Calculated properties

| Crystal | Space group | System | measured | Method | Remark | Result |
|---|---|---|---|---|---|---|
| ordered Sn0.625Ge0.125Si0.25 | Cm | - | - | r2SCAN | - | unit-cell parameter a 14.50 Å; b 4.365 Å; unit-cell parameter c 7.570 Å; density ρ 5.084 g/cm³; mean nearest-neighbour distance 2.638 Å; lattice angle β of the conventional cell 99.99 deg |
| NbVO4 | Cmmm | +0.75% biaxial strain in the (001) plane | - | PBEsol | not the ground state | distance from oxygen to the furthest atom in its first coordination sphere 2.010 Å; perpendicular strain ε⊥ along the (001) normal -0.788 % |
| SiCO4 | Cmmm | at 20 GPa | - | HSE06@PBE | - | computed minimum direct band gap 4.166 eV |
| WVO4 | Cmmm | uniaxially strained by -2.4% along [100] | - | PBE | - | total magnetic moment per atom 0.36 μB per atom |
| TiSi3O8 | R3m | shear strain of +3.38% between the [0001] and [1-100] directions | - | PBE | doubtful | electron effective mass 4.28 m_0 |
| Al | - | - | bulk modulus = 72 GPa (fcc, isothermal) | PBEsol | - | bulk elastic modulus 83 GPa |
| AlB2-type MgB2 | P6/mmm | at 9 GPa | MgB2 (P6/mmm): plasma energy = 6.3 eV (roughly, along c, from the spectral weight below 1.7 eV, at room temperature, by ellipsometry and reflectivity, on a single crystal); MgB2 (P6/mmm) at ambient pressure: plasma energy = 6.3 eV (in the basal plane, 295 K, ellipsometry and reflectivity) | r2SCAN | - | DOS within ~0.2 eV of EF 0.212 states/eV per atom; ⟨vF⟩ 8.941 10⁵ m/s; Drude plasma energy ħω_p averaged over directions 7.377 eV; intraband plasma frequency ωp (E ∥ ab) 7.446 eV; unscreened plasma frequency along c 7.236 eV; ρ0λ averaged over transport directions 8.814 10⁻¹⁶ Ω m² |
| Cd2SeSO8 | Amm2 | - | - | PBE | - | reciprocal of the direction-averaged inverse hole effective mass 1.732 m_0 |
| ordered GeS0.125Se0.875 | Pm | - | - | LAK | - | reciprocal of the direction-averaged inverse hole effective mass 0.372 m_0 |
| In4AlP4Bi | Cm | - | - | PBE | - | formation energy per atom -0.19 eV/atom |
| rutile TiO2 | P42/mnm | -1% biaxial strain in the (001) plane | - | Buckingham (force field) | - | energy relative to the unstrained structure 2.935 meV atom⁻¹; average of the two in-plane principal stresses (tension taken as positive) -4.711 GPa |
| Sn2Ge2Se3Te | P4/mmm | under 1 GPa pressure | - | PET-OMAD-S (machine-learned potential) | - | atomic volume 24.7 Å3/atom |
| PdNi3 | Cmmm | -3.6% biaxial strain parallel to (100) | - | revPBE | - | DOS within ~0.2 eV of EF 1.492 states/eV per atom; spin polarization ratio near the Fermi energy -75.94 %; largest local magnetic moment (spin contribution) 0.749 μB |
| Li3Pt | Fm-3m | - | - | PBEsol | doubtful | atomic volume 13.8 Å3/atom |
| HfTaC2 | R-3m | - | Ta0.5Hf0.5C (alloy, rock salt, Fm-3m): density = 13.6 g/cm³ (X-ray diffraction) | PBEsol | - | unit-cell parameter a 3.190 Å; unit-cell parameter c 15.69 Å; density ρ 13.82 g/cm³; mean nearest-neighbour distance 2.245 Å |
| LaCuSTe | P21/c | -0.75% biaxial strain parallel to (010) | - | PBE+D3 | - | reciprocal of the direction-averaged inverse hole effective mass 0.281 m_0; energy relative to the unstrained structure 0.887 meV atom⁻¹; average of the two in-plane principal stresses (tension taken as positive) -0.887 GPa |
| Li4TaIr3O8 | R-3m | using the Li4TaCo3O8 cell parameters | - | PBEsol | - | computed E_gap 0.00 eV |
| α-GeTe | R3m | - | GeTe (Fm-3m): volume = 27.16 Å³/atom (diffraction) | r²SCAN+rVV10 | - | atomic volume 27.2 Å3/atom |
| TiW3Al2C2 | P-3m1 | P-3m1 configuration, 17% heteroatomic pairs | - | PBE | - | computed E_gap 0.00 eV |
| PbCuOF | P4/nmm | - | - | PBE | - | unit-cell parameter a 3.882 Å; unit-cell parameter c 7.836 Å; density ρ 8.599 g/cm³; mean nearest-neighbour distance 2.337 Å |
| Zr2TiMoSi8 | P2 | +1% uniaxial strain along [100] | - | PBE | - | unit-cell parameter a 6.143 Å; b 4.911 Å; unit-cell parameter c 6.079 Å; density ρ 4.992 g/cm³; mean nearest-neighbour distance 2.570 Å; smallest first-neighbour distance of silicon 2.523 Å |
| NbAs | I41md | +1.2% biaxial strain parallel to (001) | unstrained NbAs (I41md): volume = 17.39 Å³/atom (diffraction) | PBE | - | atomic volume 17.9 Å3/atom |
| WMoSSe3 | P3m1 | -2% biaxial strain parallel to (0001) | - | GFN1-xTB (tight binding) | - | atomic volume 18.1 Å3/atom |
| TlInPAs | Pmm2 | - | - | PET-OMat-S (machine-learned potential) | - | atomic volume 29.2 Å3/atom |
| TlAlO2 | Fd-3m | - | - | PBEsol | - | density ρ 6.813 g/cm³; mean nearest-neighbour distance 2.130 Å; unit-cell parameter a 8.008 Å; average distance from the Tl site to its 20 nearest neighbors 3.379 Å |
| Zn3S2Se | P3m1 | -3% biaxial strain parallel to (0001) | - | PBE+D3(BJ) | - | atomic volume 20.1 Å3/atom |
| Li2CdMn3O8 | R-3m | +1.5% biaxial strain in the (11-20) plane | - | PBE | - | perpendicular strain ε⊥ along the (11-20) normal -0.676 % |
| HfTa2NbC4 | Cmmm | uniaxially strained by -1.5% along [100] | - | PBEsol | - | DOS within ~0.2 eV of EF 0.318 states/eV per atom |
| ZrTa2TiSi4 | Pmmm | at 3 GPa | - | revPBE | - | DOS within ~0.2 eV of EF 0.473 states/eV per atom |
| LaYO3 | P3m1 | - | - | SCAN | - | atomic volume 14.9 Å3/atom |
| cubic BaTiO3 | Pm-3m | -0.75% biaxial strain in the (001) plane | - | PET-MAD-S 1.6 (machine-learned potential) | - | energy relative to the unstrained structure 1.536 meV atom⁻¹; average of the two in-plane principal stresses (tension taken as positive) -2.606 GPa |
| NbWSe2Te2 | P3m1 | +2.4% uniaxial strain along [1-100] | - | rev-vdW-DF2 | - | atomic volume 23.9 Å3/atom |